Calculated properties

orthorhombic Ca$_2$Al$_2$O$_5$ (Ima2) / HSE (remark: doubtful: it includes the strain energy of another functional's geometry) / formation energy: -3.13 eV/atom [experiment: Ca2Al2O5 (phase not stated): formation enthalpy -707 kcal/mol (298 K)]
CsKNaSb (P-3m1), -1.5% uniaxial strain along [11-20] / GGA-PBEsol / theoretical smallest direct gap: 0.501 eV
orthorhombic YAgTiS$_4$ (Imma), on the lattice of YAgHfS4 / HISS / theoretical smallest direct gap: 1.430 eV
MoO3 (P63), +1.2% biaxial strain in the (10-10) plane / r²SCAN / volume: 12.4 Å³/atom [experiment: unstrained MoO3 (Pnma): volume 12.69 Å³/atom (diffraction)]
tetragonal ZnTiN$_2$ (I$\bar{4}$2d), +1.5% biaxial strain in the (001) plane / GGA-PBEsol / energy relative to the unstrained cell: 2.375 meV/atom / mean in-plane stress, positive in tension: 2.325 GPa
orthorhombic TaTi$_2$Mo$_9$ (Immm) / PET-OMat-S (machine-learned potential) / volume: 15.9 Å³/atom
rhombohedral ordered In$_{0.75}$Ga$_{0.25}$Se (R3m) / TPSS (remark: doubtful: it includes the strain energy of another functional's geometry) / formation energy: -0.51 eV/atom
monoclinic ordered SrNiRuSi$_{0.5}$Ge$_{1.5}$ (C2) / PET-OMat-S (machine-learned potential) / volume: 18.5 Å³/atom
rhombohedral NiPtF$_6$ (R$\bar{3}$) / LAK / largest spin moment on one atom: 1.755 μB
orthorhombic Na$_2$CuBi (Cmcm) / HSE / theoretical band gap: 0.96 eV
tetragonal ordered Cd$_{0.4}$Zn$_{0.6}$S$_{0.8}$Se$_{0.2}$ (I$\bar{4}$m2) / r2SCAN+D4 / volume: 22.1 Å³/atom
KLiCdSe2 (I-4m2) / GGA-PBEsol (remark: without LO-TO splitting) / highest zone-center phonon: 320 cm-1
orthorhombic ordered Mg$_{0.5}$Cd$_{0.5}$Se (Pmc2$_1$) / HSE (remark: doubtful: it includes the strain energy of another functional's geometry) / energy relative to the P-4m2 structure: -2.57 meV/atom
monoclinic V$_4$CrW (P2/m) / GGA-PBEsol / volume: 13.1 Å³/atom
tetragonal Ti$_2$HfRh$_3$ (P4/mmm) / HSE (remark: without LO-TO splitting) / highest zone-center phonon: 276 cm-1
trigonal FrK$_2$F$_3$ (P$\bar{3}$m1), +2.4% uniaxial strain along [0001] / SG4 (remark: without LO-TO splitting) / highest zone-center phonon: 262 cm-1
SiO2 (C2221) / HSE06+BSE / binding energy of the lowest direct exciton: 1.325 eV / refractive index at 589 nm with excitons: 1.554 [experiment: SiO2 (cristobalite): refractive index 1.487 (at 589 nm); SiO2 (α-quartz, P3121): exciton binding energy 0.6 eV (single crystal, approximate, absorption edge minus first exciton peak)]
tetragonal Be$_4$CdTe$_5$ (I$\bar{4}$m2), -0.8% uniaxial strain along [001] / GGA-PBEsol / lowest optical phonon at the zone centre (negative if imaginary): 39.59 cm⁻¹
cubic Li$_3$P (Pm$\bar{3}$n) / LDA / theoretical band gap: 1.03 eV
rhombohedral GaN (R3m), at 2.5 GPa / r2SCAN+D4 / mean electronic relative permittivity: 5.422 / long-wavelength refractive index (mean over directions): 2.329 / birefringence (extraordinary less ordinary index): 0.015 [experiment: GaN (hexagonal, P63mc) at ambient pressure: electronic permittivity 5.35 (298 K), refractive index 2.4]
ZrVB4 (Immm) / BEEF-vdW / density of states within about 0.2 eV of the Fermi level: 0.400 states/eV per atom
Ru2Al3 (I4/mmm), +2% uniaxial strain along [100] / GGA-PBEsol / volume: 13.6 Å³/atom
tetragonal BaPd$_2$P$_2$ (P4/mmm) / r2SCAN-L / density of states within about 0.2 eV of the Fermi level: 0.271 states/eV per atom
Be2SbN3 (Cmc21), at 10 GPa / r2SCAN+D3(BJ) / static dielectric constant: 10.7